DFT results

Compound & Symmetry & Case & Method & Result & experimental value \\
\hline
B-type Sc2O3 & C2/m & - & r2SCAN & calculated bandgap energy 4.1 eV & Sc2O3 (Ia-3): band gap = 6.3 eV \\
(110)-oriented cubic InN surface & - & 10.6 Å thick layer & LDA & ionization potential 5.5 eV & - \\
Ga3Sb2P & Cm & - & r2SCAN & cell parameter a 7.225 Å; length of lattice vector b 12.52 Å; lattice constant c 4.173 Å; calculated density 5.215 g/cm3; average nearest-neighbour interatomic distance 2.464 Å; avg. distance from P to its 4 NNs 2.406 Å & - \\
(11$\bar{2}$0)-oriented KHgSb surface & P6$_3$/mmc & 7.2 Å thick layer & MACE-MPA-0 (machine-learned potential) & surface energy per unit area 0.3 J m-2 & - \\